| formula | space group | system | functional | calculated band gap [eV] | expt. |
|---|---|---|---|---|---|
| trigonal As1 Ga3 P2 | P3m1 | - | GW (G0W0 from PBE) | 1.8 | - |
| Ga2GeSiO7 | Cm | on the lattice of In2GeSiO7 | HSE06@PBE | 3.3 | - |
| Bi1 Sb1 Se3 | - | two-dimensional structure, +2% equibiaxial in-plane strain | HSEsol | 0.8 | - |
| Cd2HfZrO6 | P4/mmm | at 10 GPa | hybrid DFT (HSE06) | 0.8 | - |
| trigonal Ba-Mg-Bi compound BaMg₂Bi₂ | P3̄m1 | ε_biax = -1.5% in the (0001) plane | PBE0 | 1.7 | - |
| orthorhombic C2 N2 Nb3 Ta1 | Pmm2 | ε_biax = +1% in the (001) plane | BLYP | 0.0 | - |
| trigonal magnesium zinc oxide MgZn₂O₃ | P3m1 | ε_biax = -0.75% in the (0001) plane | HSE06@PBE | 3.0 | MgZn2O3 (alloy, P63mc): band gap = 3.99 eV (film, optical transmission) |
| beta-Mg₃As₂ | - | ε_biax = -2% in the (101̄0) plane | GW (G0W0 from PBE) | 1.2 | unstrained Mg3As2 (cubic, Ia-3): band gap = 2.6 eV |
| rhombohedral Ag1 Bi1 Se1 Te1 | R3m | ε_biax = +1.2% in the (112̄0) plane | HSE06@PBE | 1.1 | - |
| orthorhombic Br2 Cd3 Cl2 F2 | Fmmm | [001] axis strained by +1%, remaining dimensions unchanged | HSE06@PBE | 3.3 | - |
| indium sulfide InS | - | two-dimensional structure, +3% equibiaxial in-plane strain | DFT (PBE) | 1.2 | - |
| orthorhombic Ga1 Se1 Te1 Tl1 | Fmmm | - | HSE06@PBE | 0.9 | - |
| SnWO5 | Cc | at 4 GPa | HSE06@PBE | 3.4 | - |
| orthorhombic potassium telluride K₂Te₃ | Pnma | - | HSE06@PBE | 1.4 | - |
| orthorhombic W-Mo-Ni compound WMoNi₂ | Pmm2 | biaxially strained by +1.6% in the (100) plane, cell otherwise fixed | LAK | 0.0 | - |
| tetragonal sodium lanthanum titanium oxide NaLaTi₂O₆ | I4̄2m | ε_biax = -1.2% in the (001) plane | hybrid DFT (HSE06) | 3.6 | - |
| trigonal S1 Se1 Zn2 | P3m1 | - | AM05 | 1.3 | - |
| rhombohedral yttrium tungsten oxide Y₆WO₁₂ | R3̄ | - | DFT (r2SCAN) | 3.3 | - |
| rhombohedral Mg1 Se1 Sr1 Te1 | R3m | - | PBE0@PBE | 3.2 | - |
| orthorhombic C1 N3 Nb4 | Imm2 | [010] axis strained uniaxially by +2.4% | DFT (PBEsol) | 0.0 | - |
| 2H-WTe2 | P63/mmc | - | PBE0@PBE | 1.8 | WTe2 (1T' monolayer, Pmn21): band gap = 0.06 eV (monolayer, film, doped, ARPES) |
| rhombohedral Li-Ag-In-Sn compound Li₄AgInSn₂ | R3̄m | - | PBE+D3(BJ) | 0.0 | - |
| 3R-MoS₂ | - | ε_biax = +0.75% in the (0001) plane | PBE0@PBE | 1.9 | - |
| hexagonal zirconium nitride ZrN | P6₃/mmc | biaxially strained by -1.5% in the (0001) plane, cell otherwise fixed | WC | 0.0 | unstrained ZrN (NaCl type, Fm-3m): band gap = 0 eV (a metal, no gap) |